Calculated properties

With r²SCAN-L, we obtain for Ti2GeN in R-3m a volume of 13 Å³ per atom.
With rev-vdW-DF2, we obtain for Bi2Te3 in C2/m (at 1 GPa) a volume of 33 Å³ per atom. Measurements on Bi2Te3 (R-3m) at ambient pressure find a volume of 33.95 Å³/atom (diffraction).
Calculations on FeCo3Ge in Cmcm with DFT-PBEsol yield a volume of 11 Å³ per atom.
Calculations on CaGeAs2 in I-42d with DFT-PBEsol yield a volume of 25 Å³ per atom.
With DFT-PBEsol, we obtain for LaAg5Se4 in C2/m (+0.8% biaxial strain in the (100) plane) a volume of 23 Å³ per atom.
Calculations on CsAlAsH in P3m1 ((0001) plane strained biaxially by +0.8%) with DFT (LDA) yield a volume of 23 Å³ per atom.
Calculations on PbRuO3 in Pnma (under an applied pressure of 8 GPa) with HSE12 (remark: doubtful) yield a volume of 12 Å³ per atom.
With DFT-PBEsol, we obtain for BiTe in F-43m a volume of 45 Å³ per atom. In the lab, BiTe (P-3m1) shows a volume of 33.89 Å³/atom (diffraction).
With r²SCAN+D3(BJ), we obtain for C5H5Cl3Ti in P21/m (under an applied pressure of 1 GPa) a volume of 13 Å³ per atom. When C5H5Cl3Ti (P21/m) at ambient pressure is measured, the volume is 14.71 Å³/atom (296 K, diffraction).
Calculations on NaBaVF6 in P312 (+0.5% biaxial strain in the (0001) plane) with SevenNet-l3i5 (machine-learned potential) yield a volume of 17 Å³ per atom.
Calculations on Cd3Zn3SeTe5 in P2/m (at 3 GPa) with DFT-PBEsol yield a volume of 23 Å³ per atom.
With r²SCAN+D3(BJ), we obtain for beta-ZrNBr a volume of 19 Å³ per atom. When ZrNBr (Pmmn) is measured, the volume is 21.37 Å³/atom (diffraction).
With DFT-PBEsol, we obtain for ScNi6Bi in P4/mmm a volume of 13 Å³ per atom.
With SevenNet-l3i5 (machine-learned potential), we obtain for Ca2OF2 in P-3m1 a volume of 14 Å³ per atom.
With DFT-r2SCAN, we obtain for Na3Ag3As2 in R-3m a volume of 23 Å³ per atom.
Calculations on Cs2PtBi2 in Cmcm with MACE-MPA-0 (machine-learned potential) yield a volume of 43 Å³ per atom.
With DFT-PBEsol, we obtain for Fe4CoGa5 in P4/mmm ((001) plane strained biaxially by +1%) a volume of 12 Å³ per atom.
Calculations on cubic PdSe2 (under an applied pressure of 4 GPa) with DFT-r2SCAN yield a volume of 19 Å³ per atom. When PdSe2 (Pbca) at ambient pressure is measured, the volume is 21.20 Å³/atom (diffraction).
With SCAN+rVV10, we obtain for SnSe in Pm-3m a volume of 24 Å³ per atom. When SnSe (Fm-3m) is measured, the volume is 27.27 Å³/atom (diffraction).
With DFT-PBEsol, we obtain for SrMoO4 in I41/amd a volume of 17 Å³ per atom. Experimentally, SrMoO4 (I41/a) has a volume of 14.55 Å³/atom (diffraction).
Calculations on MnPd2Zn in Fm-3m with MACE-MPA-0 (machine-learned potential) yield a volume of 15 Å³ per atom.
Calculations on Mo2Au in I4/mmm (at 15 GPa) with mBEEF yield a volume of 15 Å³ per atom.
Calculations on AgZn5 in Cmmm (-1.2% biaxial strain in the (001) plane) with DFT-r2SCAN yield a volume of 14 Å³ per atom.
With PET-MAD-S 1.6 (machine-learned potential), we obtain for orthorhombic BeSiN2 ((010) plane strained biaxially by -1.5%) a volume of 8 Å³ per atom. Experimentally, unstrained BeSiN2 (Pna21) has a volume of 8.36 Å³/atom (diffraction).
With MACE-MPA-0 (machine-learned potential), we obtain for InGaB2Sb4 in P1 a volume of 25 Å³ per atom.
Calculations on Na6Si2O7 in P2/c (+2% biaxial strain in the (001) plane) with DFT-PBEsol yield a volume of 13 Å³ per atom.
Calculations on HfZr3Sn2As2 in P3m1 with optB86b-vdW yield a volume of 22 Å³ per atom.
With DFT-PBEsol, we obtain for Ta8Pb in I4/mmm a volume of 18 Å³ per atom.
With rev-vdW-DF2, we obtain for Ga2Zn2O5 in P-3m1 a volume of 11 Å³ per atom.
With DFT (LDA), we obtain for Mg7Li in P-6m2 a volume of 21 Å³ per atom.
With DFT-r2SCAN, we obtain for Pb4GeS5 in I4 a volume of 26 Å³ per atom.
With MACE-MPA-0 (machine-learned potential), we obtain for MoCu2Co in Cmcm a volume of 13 Å³ per atom.